Calculated properties

| Formula | Symmetry | System | experiment | Method | Result |
|---|---|---|---|---|---|
| Ba2Mn2Sb2O | P63/mmc | - | - | DFT-r2SCAN | degree of spin polarisation of a current flowing in the best direction 0.0 %; largest altermagnetic band splitting 0.00 eV; mean altermagnetic band splitting 0.000 eV; altermagnetic (AM) stabilisation energy ΔE = min(E_non-AM) − min(EAM) -40.5 meV per magnetic atom |
| LaYB₄C₄ | P4/m, No. 83 | - | - | DFT-r2SCAN | average volume per atom 11.0 Å^3/atom |
| AgSbS₂ | Fdd2, No. 43 | - | AgSbS2 (miargyrite, monoclinic, Cc): band gap = 1.72 eV (powder, diffuse reflectance spectroscopy); AgSbS2 (phase not stated): density = 5.2 g/cm³ | HSE06+D3 | computed minimum vertical gap between the valence and conduction bands 1.12 eV; volumetric mass density 5.87 g/cm^3; energy relative to competing phases 11 meV/atom |
| Nb2TeSeBr6 | P2 | - | - | r2SCAN+D4 | magnetic moment per atom 0.00 μB/atom |
| S₂Br₂ | Aea2, No. 41 | - | volume = 30.02 Å³/atom (diffraction) | rev-vdW-DF2 | average volume per atom 33.8 Å^3/atom |
| BiNp₂O₂ | I4/mmm, No. 139 | - | - | DFT-PBE | volumetric mass density 11.74 g/cm^3; energy relative to competing phases -121 meV/atom; atomization energy per atom 5.82 eV atom⁻¹; density of states at the Fermi energy 1.93 per eV per atom |
| HoAu3 | I4/mmm | no spin | - | DFT-r2SCAN | bulk modulus B0 118 GPa |
| RbCuO | Cmcm, No. 63 | - | RbCuO (I4/m): volume = 22.12 Å³/atom (diffraction) | DFT-PBE | average volume per atom 24.7 Å^3/atom |